- monoclinic Ir3Sr2Zn9 in C2/c: DFT-r2SCAN electrons per atom (filled shells, Ir 5d) 8.7, band centre from the Fermi level (filled shells, Ir 5d) -2.43 eV, electrons per atom (filled shells, Zn 3d) 10, band centre from the Fermi level (filled shells, Zn 3d) -7.42 eV
- rhombohedral B2O6Tl2Zr in R-3m: r²SCAN+rVV10 electron effective mass 1.10 electron masses
- tetragonal SeTi3 in P42/n: DFT-r2SCAN nearest neighbours (Ti–Se) 2.53 Å
- monoclinic C10H3Cl6NO in P21: r²SCAN+rVV10 volume 15.4 Å³ per atom; vs experiment: volume = 15.84 Å³/atom (193 K, diffraction)
- monoclinic ErK3S6Sc2 in C2/m: DFT-r2SCAN (remark: 4f levels left out) energy above hull 5 meV/atom, density 3.30 g/cm³
- rhombohedral Ba2CuGa6Rh in R-3m: DFT-r2SCAN electrons per atom (filled shells, Ga 4s) 1.2, band centre from the Fermi level (filled shells, Ga 4s) -6.37 eV, electrons per atom (filled shells, Ga 4p) 2.3, band centre from the Fermi level (filled shells, Ga 4p) -3.07 eV
- hexagonal In2Mg6Ni in P-62m: DFT-r2SCAN mean Bader charge (Mg) 1.42 e, mean Bader charge (Ni) -3.91 e, mean Bader charge (In) -2.31 e
- tetragonal BaRh4Sn6 in I-42m: DFT-r2SCAN states at the Fermi level 0.29 per eV per atom
- BeMnSe2 in I-42d: DFT-r2SCAN nearest neighbours (Be–Se) 2.25 Å, nearest neighbours (Mn–Se) 2.52 Å
- La4PtTe3 in Cmmm: r²SCAN+rVV10 nearest neighbours (La–Pt) 2.95 Å, nearest neighbours (La–Te) 3.18 Å
- orthorhombic Ga3PdY in Pnma: DFT-r2SCAN field gradient Vzz (Y) 2.99 ×10²¹ V/m², field gradient's asymmetry (Y) 0.65, field gradient Vzz (Pd) 1.73 ×10²¹ V/m², field gradient's asymmetry (Pd) 0.88, quadrupole coupling size (Pd) 27.6 MHz, highest NQR line (Pd) 7.44 MHz
- BaSrPd3P3 in Immm: DFT-r2SCAN states at the Fermi level per eV per atom of its element (Ba 5d) 0.19, states at the Fermi level per eV per atom of its element (Sr 4d) 0.19, states at the Fermi level per eV per atom of its element (Pd 4d) 0.24, states at the Fermi level per eV per atom of its element (P 3p) 0.32
- tetragonal Ba2Ge3MgPt4 in P-4m2: DFT-r2SCAN interband ε2 (0.5 eV) 68, interband ε2 (0.75 eV) 43, interband ε2 (1 eV) 23, interband ε2 (1.25 eV) 15, interband ε2 (1.5 eV) 16, interband ε2 (2 eV) 9.0
- monoclinic O2Ti5 in C2/c: DFT-r2SCAN states at the Fermi level 0.39 per eV per atom
- orthorhombic ISeZr in Pmmn: DFT-HSE06 computed band gap 0.00 eV
- monoclinic C13H13ClO5 in C2: r²SCAN with spin–orbit coupling valence spin splitting 0.00 meV, conduction spin splitting 0.00 meV